Formula	Space group	Case	Method	Remark	Result	measured
Hf4V2CN	P-3m1	-	PBEsol	-	density of states within about 0.2 eV of the Fermi energy 1.066 states/eV per atom; DOS spin polarization near EF 19.76 %; largest single-site spin moment (m_max) 0.819 μB	-
Fe₂CoPt₂Ni	P4mm, tetragonal	-	rVV10	-	density of states within about 0.2 eV of the Fermi energy 1.059 states/eV per atom; DOS spin polarization near EF -65.63 %; largest single-site spin moment (m_max) 2.821 μB	-
Ir₅RhSi₄	C2/m, monoclinic	under biaxial strain of +3.6% in the (001) plane, other dimensions fixed	PBEsol	-	density of states within about 0.2 eV of the Fermi energy 0.247 states/eV per atom; energy difference ΔE with respect to the unstrained lattice 63.42 meV per atom; direction-averaged in-plane stress σip (positive for tension) 18.43 GPa	-
ω-molybdenum	-	-	GAM	-	density of states within about 0.2 eV of the Fermi energy 1.455 states/eV per atom; average band velocity magnitude at EF 3.606 10⁵ m/s	-
L12 Ni3Co	Pm-3m	+2.4% biaxial strain in the (001) plane, other dimensions held	r²SCAN	doubtful: the cells may be in different spin or electronic states, so their differences needn't come from the stated change	density of states within about 0.2 eV of the Fermi energy 1.139 states/eV per atom; average band velocity magnitude at EF 2.774 10⁵ m/s; DOS spin polarization near EF -75.79 %; largest single-site spin moment (m_max) 2.083 μB; energy difference ΔE with respect to the unstrained lattice 14.47 meV per atom; direction-averaged in-plane stress σip (positive for tension) 7.983 GPa	unstrained Ni3Co (alloy, Fm-3m): ordered moment = 1.9 μB (for Co, neutron diffuse scattering)
Ta4CuAu2	Cmmm	on the lattice of Ta4CuNi2	r²SCAN	-	density of states within about 0.2 eV of the Fermi energy 0.589 states/eV per atom	-
AgCu₂SbTe₄	I4̄2m, tetragonal	+1.5% (110) biaxial strain	vdW-DF-cx	-	density of states within about 0.2 eV of the Fermi energy 0.273 states/eV per atom	-
CoNiHg₂	P4/mmm, tetragonal	-	HSE06	not the ground state	density of states within about 0.2 eV of the Fermi energy 0.351 states/eV per atom; DOS spin polarization near EF -28.53 %; largest single-site spin moment (m_max) 1.981 μB	-
CaZrGa	P4/nmm	-	WC	-	density of states within about 0.2 eV of the Fermi energy 0.855 states/eV per atom	-
HfTiIn	P4/nmm, tetragonal	at the lattice parameters of HfZrIn	HSE06	-	density of states within about 0.2 eV of the Fermi energy 0.731 states/eV per atom	-
HfTiAl₂	P4/mmm, tetragonal	-	r2SCAN+SOC	-	density of states within about 0.2 eV of the Fermi energy 0.723 states/eV per atom; average band velocity magnitude at EF 4.483 10⁵ m/s	-
ZrPtPdZn	Imm2	on the lattice of ZrPtNiZn	PBEsol	-	density of states within about 0.2 eV of the Fermi energy 0.565 states/eV per atom; average band velocity magnitude at EF 4.730 10⁵ m/s	-